ScNbP2Cl2 (space group No. 187) by DFT (LDA) -> mean density of states in a window of roughly ±0.2 eV centred on EF 0.586 states/eV per atom
Mn3Co2Ni (space group No. 123), under biaxial strain of +1.6% in the (001) plane by LDA (VWN) -> mean density of states in a window of roughly ±0.2 eV centred on EF 0.899 states/eV per atom, spin polarization near EF 56.86 %, highest spin moment of any atom 3.142 μB
ordered Zr0.5Ti0.5Si (space group No. 11) by SCAN -> mean density of states in a window of roughly ±0.2 eV centred on EF 0.281 states/eV per atom
Mn (space group No. 229) by DFT (LDA) -> mean density of states in a window of roughly ±0.2 eV centred on EF 2.050 states/eV per atom, average vF 3.213 10⁵ m/s, spin polarization near EF 13.43 %, highest spin moment of any atom 0.289 μB [experimental value: Mn (I-43m): ordered moment = 1.9 μB (for Mn)]